Computed values

Zn4SSe2Te in No. 156 (+2.4% biaxial strain in the (0001) plane) was studied in revPBE, where its effective mass of electrons equals 0.12 mₑ. YB6 in No. 221 was studied in PET-OMat-S (machine-learned potential) (remark: without LO-TO splitting), where its top zone-centre optical mode equals 1337 cm^-1. Within WC, an isolated sheet of BaSn3O4 (on the lattice of PbSn3O4) is found to have a computed E_gap of 1.93 eV. Mg3ZnSi4As8 in No. 1 was studied in GGA-PBEsol, where its computed E_gap equals 1.05 eV. Fe3CoNi2 in No. 12 was studied in GGA-PBE, where its N(E) within ~0.4 eV of E_F equals 0.947 states/eV per atom, its spin polarization around the Fermi energy equals -42.94 % and its maximum local spin moment equals 2.650 μB. 4H-GeC in No. 186 (started as P63mc (form 1)) was studied in LDA, where its enthalpy of formation equals 0.38 eV/atom. Within GFN1-xTB (tight binding), Ga2AlP3 in No. 156 (-2.4% uniaxial strain along [1-100]) is found to have a mean atomic volume of 21.9 Å3/atom. Mg4As2O9 in No. 147 (at 4 GPa) was studied in GGA-PBE, where its effective mass of electrons equals 0.38 mₑ. As measured, TlCl (Pm-3m) has a band gap of 3.2 eV (single crystal, luminescence excitation spectra). TlCl in No. 63 was studied in HSE06@PBE, where its computed E_gap equals 3.02 eV. Al3PAs2 in No. 156 was studied in RPBE, where its elastic constant C13 equals 32.89 GPa, its elastic constant C33 equals 139.5 GPa, its elastic constant C44 equals 36.95 GPa, its Poisson's ratio (Voigt–Reuss–Hill average) equals 0.247, its Vickers hardness predicted by an empirical model equals 6.294 GPa and its isotropic aggregate V_P equals 6.292 km/s. Sc2GaN3 in P-3m1 (+2.4% biaxial strain in the (0001) plane) was studied in rev-vdW-DF2, where its reciprocal of the direction-averaged inverse hole effective mass equals 0.624 mₑ. Within GGA-PBEsol, TiTa2Al9 in No. 69 (+1.5% biaxial strain in the (001) plane, other dimensions held) is found to have a N(E) within ~0.4 eV of E_F of 0.271 states/eV per atom, a strain energy per atom of 7.251 meV per atom and an average in-plane stress (σ_xx + σ_yy)/2 (tensile > 0) of 4.798 GPa. CoSnS3 in No. 161 (spins ferromagnetic) was studied in LDA, where its maximum local spin moment equals 0.001 μB. ε-InSe (-2.4% biaxial strain in the (0001) plane) was studied in PBE+D3(BJ), where its lattice strain perpendicular to the (0001) planes equals 1.764 %. Within GGA-PBEsol, InLiO in No. 123 is found to have a mean atomic volume of 13.2 Å3/atom. Experimentally, unstrained TiO2 (rutile, P42/mnm) has a smallest direct gap of 3.2 eV. Within GGA-PBE, TiO2 in No. 136 (on the lattice of SnO2) is found to have a computed minimum direct energy gap of 1.568 eV. An isolated sheet of SiF4 was studied in GGA-PBE (remark: doubtful), where its reciprocal of the direction-averaged inverse hole effective mass equals 4.705 mₑ. Within GGA-PBE, CsScSeTe in No. 25 is found to have an enthalpy of formation of -1.21 eV/atom. Experiment gives MoCo2B4 (Immm) a volume of 8.34 Å³/atom (diffraction). Within r²SCAN, MoCo2B4 in No. 71 is found to have a mean atomic volume of 8.1 Å3/atom. As measured, InSb (F-43m) has a Knoop hardness of 2.2 GPa, a longitudinal speed of sound of 3.7 km/s, a transverse speed of sound of 1.91 km/s (293 K) and a Debye temperature of 208 K (zincblende, from elastic constants, referred to 0 K). zinc-blende InSb in F-43m was studied in LDA (remark: doubtful), where its Vickers hardness predicted by an empirical model equals 3.200 GPa, its isotropic aggregate V_P equals 3.588 km/s, its polycrystalline shear wave velocity equals 1.915 km/s and its Debye temperature from elastic constants equals 196.6 K. Within EAM (force field), Co2CuAl3 in No. 12 (-3.6% biaxial strain in the (001) plane) (remark: doubtful: it relaxed to a cell whose proportions differ from the given one's by over 8%) is found to have a mean atomic volume of 13.3 Å3/atom. Cd4SnSiO8 in No. 12 was studied in revPBE+D3(BJ), where its computed minimum direct energy gap equals 0.476 eV. SiWO5 in No. 107 (at 15 GPa) was studied in HSE06@PBE, where its computed minimum direct energy gap equals 3.841 eV. Li2CdPb in No. 225 was studied in GGA-PBEsol, where its N(E) within ~0.2 eV of E_F equals 0.325 states/eV per atom. Within GGA-PBE, a sheet of AuGaSSe (remark: doubtful) is found to have a vacuum work function of 5.43 eV. Within r²SCAN, CaCH2O3Cl in C2/m (-0.5% biaxial strain in the (001) plane) (remark: doubtful) is found to have a reciprocal of the direction-averaged inverse hole effective mass of 2.820 mₑ. Mn3HgSeSTe2 in No. 156 was studied in GGA-PBEsol, where its density equals 5.576 g/cc, its mean NN distance equals 2.542 Å, its unit-cell edge length a equals 4.262 Å, its unit-cell parameter c equals 13.85 Å and its Mn-site bond length averaged over the 4 nearest neighbours equals 2.581 Å. TaNbMoP3 in No. 146 was studied in SevenNet-0 (machine-learned potential), where its lowest zone-center optical phonon frequency (negative if imaginary) equals 87.06 cm^-1. As measured, SrO (Fm-3m) at ambient pressure has a volume of 17.01 Å³/atom (diffraction). Within r²SCAN, B1 SrO (at 10 GPa) is found to have a mean atomic volume of 15.8 Å3/atom. A sheet of MnBi2Te4 was studied in r²SCAN, where its EA equals 4.00 eV. AlNO4 in P3221 was studied in PBE+D3(BJ), where its effective mass of electrons equals 0.58 mₑ. In the lab, Fe0.5Ni0.5 (alloy, Fm-3m) shows a saturation moment per atom of 1.65 μB (magnetisation). L10 FeNi in No. 123 was studied in r²SCAN, where its magnetic moment equals 1.74 μB per atom.